DFT results

Task: estimate the HSE06@PBE result for a sheet of SnO (-0.8% biaxial strain in its plane).
Answer: electron affinity 2.71 eV

Q: What does r2SCAN meta-GGA give for B6O (space group R-3m) (-4.5% uniaxial strain along [0001])?
A: The mean transverse strain is 0.348 %.

Task: estimate the DFT (PBE) result for As2DyNi2Pt6 (space group #12).
Answer: volume 16.3 Å³ per atom

Task: estimate the PET-OMat-S+D3(BJ) (machine-learned potential) result for ordered W0.75Mo0.25SSe (space group #156) (-3% biaxial strain in the (0001) plane).
Answer: volume 17.9 Å³ per atom

Q: What does DFT (PBEsol) give for N4Nb2TaTi (space group #123)?
A: The volume is 10.2 Å³ per atom.

Task: estimate the PET-OMat-S (machine-learned potential) result for NaLiI6O16 (space group P-4) (-1.6% biaxial strain in the (100) plane) (remark: doubtful: the cells may differ in a second way, such as a distortion that only some of them made, so their differences needn't come from the stated change).
Answer: energy relative to the unstrained cell -0.336 meV/atom and mean in-plane stress, positive in tension -0.574 GPa

Q: What does DFT (PBEsol) give for AlCdFS2 (space group #123) (on the lattice of PbAlS2F)?
A: The computed band gap is 0.00 eV.

Task: estimate the DFT (PBEsol) result for 15R-SZn (space group #160).
Answer: energy relative to the P63mc structure -0.14 meV/atom

Q: What does r2SCAN+rVV10 give for marcasite-type RuAs2 (space group Pnnm)?
A: The shear modulus (Hill average) is 121.3 GPa, the Young's modulus (Hill average) is 293.4 GPa, the Poisson's ratio (Hill average) is 0.210, the longitudinal speed of sound in a polycrystal is 6.311 km/s and the transverse speed of sound in a polycrystal is 3.825 km/s.

Q: What does r2SCAN meta-GGA give for FeNi2Pt (space group #166)?
A: The magnetic moment is 1.15 μB per atom.

Task: estimate the DFT (PBEsol) result for CaAgGaSb2 (space group P3m1) (-2% biaxial strain in the (0001) plane).
Answer: volume 25.5 Å³ per atom

Task: estimate the DFT-LDA result for beta-NOTa (-0.75% uniaxial strain along [100]).
Answer: electron effective mass 0.72 electron masses

Task: estimate the DFT-LDA result for a sheet of AsSb3Se3Te3 (remark: doubtful).
Answer: electron affinity 4.88 eV

Task: estimate the DFT (PBE) result for KSbN2O8 (space group R-3) (+3% biaxial strain in the (0001) plane).
Answer: computed smallest direct gap 2.183 eV

Q: What does DFT (PBE) give for ordered In0.5Ga0.25Al0.25As (space group #6) (+1.5% biaxial strain in the (100) plane)?
A: The lattice constant a is 6.888 Å, the lattice constant b is 4.271 Å, the lattice constant c is 7.382 Å, the density is 4.787 g/cm³, the mean distance to the nearest neighbour is 2.551 Å and the shortest distance from Al to its first shell of neighbours is 2.488 Å.

Task: estimate the DFT (PBEsol) result for In2O6SnZn (space group #187) (at 1.5 GPa).
Answer: volume 12.6 Å³ per atom

Task: estimate the PET-OMAD-S (machine-learned potential) result for BaSrPd4P4 (space group C2/m).
Answer: lowest optical phonon at the zone centre (negative if imaginary) 68.80 cm⁻¹

As measured, unstrained SeZn (P63mc) has a volume of 22.39 Å³/atom (diffraction).
Task: estimate the PET-MAD-S 1.6 (machine-learned potential) result for hexagonal SeZn (+1% biaxial strain in the (0001) plane).
Answer: volume 23.1 Å³ per atom

Q: What does DFT (PBE) give for MnCoPd3Ni3 (space group P4mm) (-2% uniaxial strain along [001])?
A: The density of states within about 0.2 eV of the Fermi level is 1.121 states/eV per atom, the spin polarisation near the Fermi level is -65.52 %, the largest spin moment on one atom is 3.582 μB, the energy relative to the unstrained cell is 1.884 meV/atom and the uniaxial stress, positive in tension is -2.177 GPa.

Q: What does DFT-LDA give for C2Ge3PbSi4 (space group #160) (+2.4% biaxial strain in the (0001) plane, other dimensions held)?
A: The density of states within about 0.2 eV of the Fermi level is 0.198 states/eV per atom.

Q: What does r2SCAN+rVV10 give for Co3FeMnNi3 (space group #99)?
A: The density of states within about 0.2 eV of the Fermi level is 0.578 states/eV per atom, the spin polarisation near the Fermi level is -49.72 % and the largest spin moment on one atom is 3.579 μB.

Task: estimate the PET-OMat-S (machine-learned potential) result for BeLa2Sb2Te (space group #187).
Answer: formation energy -0.62 eV per atom

Task: estimate the DFT (PBE) result for B2N7Sc4Y (space group #8).
Answer: formation energy -1.23 eV per atom

Task: estimate the PET-MAD-S 1.6 (machine-learned potential) result for Al3Sb2As (space group P3m1).
Answer: shear modulus (Hill average) 30.90 GPa, Young's modulus (Hill average) 78.15 GPa, elastic constant C11 99.35 GPa, elastic constant C12 35.09 GPa, elastic constant C13 28.83 GPa and elastic constant C33 113.8 GPa

Q: What does r2SCAN meta-GGA give for Mg7ZnSe8 (space group Cmmm)?
A: The electron effective mass is 0.28 electron masses.

Task: estimate the DFT (PBE) result for HfZrSiGeO8 (space group I-4m2) (+3.6% biaxial strain in the (001) plane).
Answer: lattice constant a 6.956 Å, lattice constant c 6.040 Å, density 5.664 g/cm³, mean distance to the nearest neighbour 1.796 Å, shortest distance from O to its first shell of neighbours 1.655 Å and longest distance from O to its first shell of neighbours 1.768 Å

Q: What does DFT (PBEsol) give for C4CoSc3 (space group #71)?
A: The density of states within about 0.2 eV of the Fermi level is 0.381 states/eV per atom.

Task: estimate the DFT (PBE) result for Mo3Fe3SnGe (space group Pm).
Answer: volume 14.8 Å³ per atom

As measured, MnO3Ti (R3c) has an ordered moment of 3.9 μB (for Mn, at 2 K, by neutron diffraction).
Q: What does r2SCAN meta-GGA give for LiNbO3-type MnO3Ti?
A: The largest spin moment on one atom is 4.431 μB.

Q: What does GFN1-xTB (tight binding) give for Bi3SbTe6 (space group #160) (+0.5% biaxial strain in the (001) plane)?
A: The volume is 30.4 Å³ per atom.

Task: estimate the vdW-DF-C09 result for α-LiNOSi.
Answer: electron effective mass 0.48 electron masses

Q: What does DFT (PBEsol) give for AuBr6Cu5 (space group #156)?
A: The density is 5.989 g/cm³, the mean distance to the nearest neighbour is 2.422 Å, the lattice constant a is 3.965 Å, the lattice constant c is 20.24 Å and the mean distance from the Br site to its 4 nearest neighbours is 2.471 Å.